Simulation summary

Formula, Space group, System, Theory, Remark, Result, observed
tetragonal CaC2, -, uniaxially strained by -1.5% along [110], PBEsol+D3, -, volume per atom 15.2 Å³/atom, unstrained CaC2 (P-1): volume 16.32 Å³/atom (diffraction)
zinc-blende GaP, -, +0.8% (001) biaxial strain, PET-OMAD-S (machine-learned potential), -, volume per atom 20.3 Å³/atom, unstrained GaP (F-43m): volume 20.24 Å³/atom (diffraction)
zinc-blende CdTe, No. 216, +1% (001) biaxial strain, PBE+SOC, -, CBM effective mass 0.05 m_e, unstrained CdTe (F-43m): electron mass 0.11 m_e (298 K)
Na2HgI4, No. 111, -, PBEsol, without LO-TO splitting, highest-frequency Γ mode without LO–TO splitting 165 cm-1, -